Simulation summary

r²SCAN+rVV10 predicts that a sheet of VSnPt2Se8 (C2/m) (2 layers) has a largest on-site spin moment of 1.345 μ_B.
hybrid DFT (HSE06) gives weberite-type CrNiNa2F7 a largest on-site spin moment of 2.401 μ_B.
rVV10 gives a 2D sheet of monoclinic TlMoOI4 (No. 5) (layer count 2) (remark: not the ground state) a largest on-site spin moment of 0.484 μ_B.
DFT (LDA) predicts that orthorhombic Na2FeBr4 (sodium iron bromide) (No. 65) has a largest on-site spin moment of 3.547 μ_B.
EV93 predicts that a (10-10) film of Mn2AlO6 (about 8 Å thick (on the ordered crystal's own axes), with Cr for the outermost Mn) has a largest on-site spin moment of 2.266 μ_B.
DFT (r2SCAN) predicts that CsMnBr3 (P63/mmc) (remark: not the ground state) has a largest on-site spin moment of 4.599 μ_B. Experiment gives it an ordered moment of 3.3 μB (for Mn, neutron diffraction).
DFT-PBEsol gives v_{F}^× in rhombohedral SrSnF6 (strontium tin fluoride) (No. 148) (32 atoms/cell) (remark: doubtful: differences from other cells or methods may come from unequal k-meshes, smearings or other settings) a largest on-site spin moment of 0.159 μ_B.
TASK gives murdochite-type MnMg6O8 a largest on-site spin moment of 3.066 μ_B.
HISS gives the (11-20) surface of RbGdO2 (R-3m) (3.5 Å film) a largest on-site spin moment of 6.869 μ_B.
HISS predicts that a (100)-oriented surface of tetragonal CrBa2O3F (No. 129) (7.9 Å thick film) has a largest on-site spin moment of 2.538 μ_B.
HSEsol gives the (010) surface of VInF3 (C2/m) (8.0 Å film) a largest on-site spin moment of 1.994 μ_B.
hybrid DFT (HSE06) predicts that orthorhombic MgVGaO4 (magnesium vanadium gallium oxide) (No. 74) has a largest on-site spin moment of 1.850 μ_B.
hybrid DFT (HSE06) gives a (100)-oriented surface of tetragonal intermetallic FeGaAl (No. 107) (12.1 Å thick film) a largest on-site spin moment of 3.134 μ_B.
GAM predicts that Co_{Fe} in tetragonal FeF3 (iron fluoride) (No. 141) (1-in-8 replacement) has a largest on-site spin moment of 4.167 μ_B.
hybrid DFT (HSE06) gives monoclinic BaCaRu3O10 (barium calcium ruthenium oxide) (No. 8) (remark: doubtful) a largest on-site spin moment of 1.366 μ_B.
DFT-PBEsol predicts that rhombohedral Bi2MnGeS6 (No. 146) (remark: not the ground state) has a largest on-site spin moment of 2.717 μ_B.
HSEsol predicts that the (100) surface of Fe4Pd4Ni (I4/mmm) (8.0 Å film) has a largest on-site spin moment of 3.466 μ_B.
hybrid DFT (HSE06) predicts that Tc_{Cl}^× in trigonal CoTcCl6 (cobalt technetium chloride) (No. 162) (24 atoms/cell) has a largest on-site spin moment of 2.641 μ_B.
BLYP+U predicts that rhombohedral LiLa2FeO6 (lithium lanthanum iron oxide) (No. 148) (remark: not the ground state) has a largest on-site spin moment of 2.958 μ_B.
DFT-PBEsol predicts that triclinic NiLiSO4F (No. 2) has a largest on-site spin moment of 1.611 μ_B.
HSE12s predicts that v_{N}^× (next to 4 Ti and 2 Zr) in tetragonal CrTi2ZrN4 (chromium titanium zirconium nitride) (No. 123) (32 atoms/cell) has a largest on-site spin moment of 2.970 μ_B.
DFT (r2SCAN) predicts that a 2D sheet of monoclinic MnPdO4 (manganese palladium oxide) (No. 12) (thickness 1 layer) (remark: not the ground state) has a largest on-site spin moment of 2.711 μ_B.
DFT-PBEsol gives v_{Fr}^× in cubic Fr2AgInCl6 (francium silver indium chloride) (No. 225) (40 atoms/cell) a largest on-site spin moment of 0.101 μ_B.
DFT (r2SCAN) gives monoclinic Ca2MnTaO6 (calcium manganese tantalum oxide) (No. 11) a largest on-site spin moment of 3.477 μ_B.